Task: estimate the DFT-PBEsol result for Ag3Au3Sn2 [Pm] (on the lattice of Ag3Cu3Sn2).
Answer: average DOS within approximately ±0.2 eV of the Fermi level 0.271 states/eV per atom

Task: estimate the DFT-PBE result for orthorhombic Cr$_{2}$VC$_{2}$ [Cmcm].
Answer: V/N 9 Å3/atom
As measured, it has a volume of 9.27 Å³/atom (diffraction).

Task: estimate the PET-OMat-S (machine-learned potential) result for rhombohedral In$_{2}$ScAl$_{2}$N$_{5}$ [R3m].
Answer: elastic stiffness constant C$_{44}$ 46.16 GPa, ν$_{H}$ 0.309, v$_{L}$ (polycrystal) 6.839 km s⁻¹, aggregate shear-wave velocity V$_{S}$ 3.593 km s⁻¹ and Debye temperature Θ$_{D}$ from the average sound velocity 501.8 K

Task: estimate the DFT-PBE result for monoclinic AlCu [C2/m].
Answer: V/N 14 Å3/atom

Q: What does PBE+D3(BJ) give for cubic LaAlO$_{3}$ ((111)-plane biaxial strain: +3%)?
A: The V/N is 11 Å3/atom.
As measured, unstrained LaAlO3 (Pm-3m) has a volume of 11.11 Å³/atom (diffraction).

Q: What does vdW-DF give for graphite (C) [P63/mmc] (+3% biaxial strain in the (0001) plane)?
A: The E$_{strain}$ is 54.59 meV/atom and the avg. in-plane stress (+ = tension) is 29.05 GPa.

Q: What does LAK give for trigonal CdZnSe$_{2}$ [P3m1] (using the HgZnSe$_{2}$ cell parameters)?
A: The computed lowest direct bandgap is 1.642 eV.
Experimentally, unstrained CdZnSe2 (alloy, F-43m) has a band gap of 2.1 eV (experimental value quoted from Adachi's 2009 compilation).

Task: estimate the HSE06@PBE result for orthorhombic CsYHgSe$_{3}$ [Cmcm] ((001)-plane biaxial strain: +2%).
Answer: computed energy band gap 2.3 eV
In the lab, unstrained CsYHgSe3 (orthorhombic, Cmcm) shows a band gap of 2.54 eV (single crystal, (001) face, measured on (001) crystal face).

Q: What does PET-OMAD-S (machine-learned potential) give for monoclinic GeSi$_{3}$C$_{3}$Sn [C2]?
A: The bulk elastic modulus is 146 GPa.

Q: What does HSE06@PBE give for cubic K$_{2}$GeBr$_{6}$ [Fm$\bar{3}$m]?
A: The computed energy band gap is 1.5 eV.

Q: What does PET-OMAD-S (machine-learned potential) give for hexagonal Mo$_{3}$InTe$_{3}$ [P6$_{3}$/m]?
A: The bulk elastic modulus is 37 GPa.

Task: estimate the DFT-PBE result for pyrochlore La$_{2}$Ti$_{2}$O$_{7}$ [Fd$\bar{3}$m] (under biaxial strain of +3% in the (001) plane, other dimensions fixed).
Answer: reciprocal of the direction-averaged inverse hole effective mass 0.673 m_0, E$_{strain}$ 26.44 meV/atom and avg. in-plane stress (+ = tension) 10.45 GPa

Task: estimate the LDA (VWN) result for ZrRuN2 [R-3m] (-1.5% uniaxial strain along [11-20]).
Answer: computed lowest direct bandgap 0.652 eV

Q: What does vdW-DF2 give for LaBiSc2O6 [P-3m1, no. 164] (remark: doubtful: it includes the strain energy of another functional's geometry)?
A: The E$_{form}$ is -3.2 eV per atom.

Q: What does DFT-PBE give for NdPrNi12As7 [P-6]?
A: The V/N is 14 Å3/atom.

Task: estimate the HSE06@PBE result for La3TaO7 [Cmmm] (-0.5% biaxial strain in the (001) plane).
Answer: computed lowest direct bandgap 5.498 eV
Experiment gives unstrained La3TaO7 (orthorhombic weberite, Cmcm) a band gap of 4.6 eV.

Task: estimate the HSE06@PBE result for rhombohedral Mg$_{2}$SiCO$_{6}$ [R32].
Answer: computed energy band gap 6.1 eV

Q: What does WC give for monoclinic Pt$_{4}$HfSi$_{3}$ [Pm]?
A: The average DOS within approximately ±0.2 eV of the Fermi level is 0.367 states/eV per atom.

Task: estimate the DFT-PBEsol result for rhombohedral BaSr$_{2}$TiWO$_{8}$ [R3m].
Answer: E$_{form}$ -2.9 eV per atom

Task: estimate the DFT (r2SCAN) result for trigonal Au$_{3}$Cu$_{5}$Sb$_{8}$ [P$\bar{3}$m1] ((0001)-plane biaxial strain: -2%).
Answer: strain component in the direction normal to (0001) 2.136 %

Q: What does DFT-PBE give for tetragonal Ti$_{3}$VO$_{8}$ [P$\bar{4}$m2] (uniaxial strain ∥ [001]: -3%)?
A: The net magnetization is 0.1 μB per atom.

Task: estimate the DFT (r2SCAN) result for alpha-NaAlH$_{4}$ (remark: without LO-TO splitting).
Answer: maximum zone-center phonon frequency (no LO-TO splitting) 1825 1/cm
When NaAlH4 (I41/a) is measured, the highest zone-centre phonon is 1762 cm⁻¹ (Raman).

Q: What does DFT (r2SCAN) give for rhombohedral Ni$_{3}$Fe [R$\bar{3}$m] (under 9 GPa)?
A: The average DOS within approximately ±0.2 eV of the Fermi level is 0.885 states/eV per atom, the average v$_{F}$ is 3.568 10⁵ m/s, the electron spin polarization in an energy window around E$_{F}$ is -69.31 % and the largest local magnetic moment (spin contribution) is 2.730 μ_B.
When Ni3Fe (phase not stated) at ambient pressure is measured, the ordered moment is 2.97 μB (for Fe, ordered alloy, order about 0.9 assumed, neutron diffraction).

Task: estimate the DFT (r2SCAN) result for monoclinic Fe$_{2}$PtNi [C2/m].
Answer: net magnetization 1.8 μB per atom